At the r2SCAN+rVV10 level, arsenic trioxide (space group Fdd2) shows a volume of 17 Å³/atom. Experiment gives As2O3 (P21/c) a volume of 16.25 Å³/atom (100 K, diffraction).

According to DFT-PBE, Os2Ta (space group Pnma) has a volume of 16 Å³/atom.

According to DFT-PBE, ReCr2O6 (space group P4_2/mnm) has a volume of 10 Å³/atom. Measurements on it find a volume of 10.22 Å³/atom (diffraction).

According to r2SCAN+U, VNa2IO7 (space group P-1) has a volume of 14 Å³/atom.

At the DFT-r2SCAN level, diruthenium phosphide (space group Fm-3m) shows a volume of 14 Å³/atom. Experimentally, Ru2P (Pnma) has a volume of 13.09 Å³/atom (diffraction).

According to DFT-PBE, vacancy-ordered layered perovskite cesium bismuth bromide has a volume of 42 Å³/atom. In experiments on Cs3Bi2Br9 (P-3m1), the volume is 38.79 Å³/atom (diffraction).

At the DFT-r2SCAN level, IrLiB (space group Fddd) (ISPIN = 1) shows a volume of 12 Å³/atom. In the lab, IrLiB (Fddd) shows a volume of 12.21 Å³/atom (diffraction).

According to DFT-r2SCAN, C14 Cr2Hf has a volume of 16 Å³/atom.

According to r2SCAN+U, Cr3Mn2O10 (space group P4_2/mnm) has a volume of 9 Å³/atom.

At the DFT-r2SCAN level, Zn4AgRh2Ru (space group I4/mmm) shows a volume of 14 Å³/atom.

At the r2SCAN+rVV10 level, Cs2CrPS5 (space group P21/m) shows a volume of 30 Å³/atom.

At the DFT-r2SCAN level, IrRh2O6 (space group P2_1/c) shows a volume of 10 Å³/atom.

According to r2SCAN+rVV10, FeBa3S5 (space group P-6) has a volume of 25 Å³/atom. In the lab, FeBa3S5 (Pnma) shows a volume of 27.94 Å³/atom (diffraction).

At the DFT-r2SCAN level, Co2ZnRb2Se4 (space group P4_2/nnm) shows a volume of 26 Å³/atom.

According to DFT-r2SCAN, CrLi2N2 (space group P4_2/nmc) has a volume of 9 Å³/atom.

According to r2SCAN+U, bismuth chromite (space group C2/c) has a volume of 12 Å³/atom. When BiCrO3 (C2/c) is measured, the volume is 11.77 Å³/atom (50 K, diffraction).

According to r2SCAN+rVV10, RaThBr6 (space group C2/c) has a volume of 37 Å³/atom.

At the DFT-PBE level, LuSm2O4I (space group Cmcm) shows a volume of 19 Å³/atom.

According to DFT-PBE, V2B2N (space group R-3m) has a volume of 8 Å³/atom.

According to DFT-r2SCAN, MnCa3S4 (space group Cmmm) has a volume of 22 Å³/atom.

At the r2SCAN+U level, WIBr2 (space group Cc) shows a volume of 33 Å³/atom.

At the DFT-r2SCAN level, LiSi4C2N3 (space group Cmc21) shows a volume of 10 Å³/atom.

At the r2SCAN+U level, Li4Fe5(PO4)6 (space group P-1) shows a volume of 12 Å³/atom.

According to DFT-PBE, InBaRbTe3 (space group Cmcm) has a volume of 45 Å³/atom.

According to r2SCAN0, Mg2B6O11 (space group C2) has a volume of 8 Å³/atom.

At the DFT-PBE level, Ni4Fe2KSe2 (space group P4/mmm) shows a volume of 16 Å³/atom.

According to DFT-r2SCAN, ZrNiLi2O4 (space group I-4m2) has a volume of 10 Å³/atom.

According to r2SCAN+rVV10, FeCs4S5 (space group P-1) has a volume of 33 Å³/atom.

According to DFT-PBE, GaVWO7 (space group Pm) has a volume of 31 Å³/atom.

According to DFT-PBEsol, Bi2Ni (space group C2/m) has a volume of 23 Å³/atom.

According to DFT-PBE, NbB4 (space group C2/m) has a volume of 8 Å³/atom.

According to r2SCAN+rVV10, K4I3Br (space group Pm-3m) has a volume of 41 Å³/atom.